Calculated properties

ordered Cd₀.₅Hg₀.₅S₀.₅Se₀.₅ [P3m1] by PBEsol+D3(BJ) (remark: without LO-TO splitting) → top optical phonon 271 cm⁻¹
CoCsS₂ [R3m] by DFT-HSE06 (remark: without LO-TO splitting) → top optical phonon 366 cm⁻¹
BiCu₃ [I4/mmm] by PET-OMat-S (machine-learned potential) (remark: without LO-TO splitting) → top optical phonon 164 cm⁻¹
ordered NaAgGe₀.₅Sn₀.₅ [P6̄m2] by SevenNet-l3i5 (machine-learned potential) (remark: without LO-TO splitting) → top optical phonon 202 cm⁻¹
RuMnTa₂ [P4/mmm] by PET-OMat-S (machine-learned potential) (remark: without LO-TO splitting) → top optical phonon 223 cm⁻¹
Cu₆AgCo [P2/m] by SevenNet-l3i5 (machine-learned potential) (remark: without LO-TO splitting) → top optical phonon 266 cm⁻¹
TlRbK2Cl4 [P2/m] by DFT-PBEsol (remark: without LO-TO splitting) → top optical phonon 148 cm⁻¹
GaInSe₃ [P6₃/mmc] by MACE-MPA-0 (machine-learned potential) (remark: without LO-TO splitting) → top optical phonon 234 cm⁻¹
CoGe₄ [P3₁21] by SevenNet-0 (machine-learned potential) (remark: without LO-TO splitting) → top optical phonon 225 cm⁻¹
Fe2Al2Si [P-3m1] by DFT-PBEsol (remark: without LO-TO splitting) → top optical phonon 406 cm⁻¹
ordered YTa₀.₅Nb₀.₅Sn [P4̄m2] by DFT-PBEsol (remark: without LO-TO splitting) → top optical phonon 206 cm⁻¹
CaTeSe₂ [P4mm] by PET-OMat-S (machine-learned potential) (remark: without LO-TO splitting) → top optical phonon 138 cm⁻¹
La₂PbO₄ [Fd3̄m] by MACE-MPA-0 (machine-learned potential) (remark: without LO-TO splitting) → top optical phonon 397 cm⁻¹
low cristobalite (SiO₂) by DFT-PBEsol (remark: without LO-TO splitting) → top optical phonon 1177 cm⁻¹ [measured: highest zone-centre phonon 1196 cm⁻¹ (powder, infrared spectroscopy)]
Sn₄NiMn [P4/mmm] by PET-OMat-S (machine-learned potential) (remark: not the ground state; without LO-TO splitting) → top optical phonon 175 cm⁻¹
CrSO₄ [C2/c] by DFT-PBEsol (remark: without LO-TO splitting) → top optical phonon 1128 cm⁻¹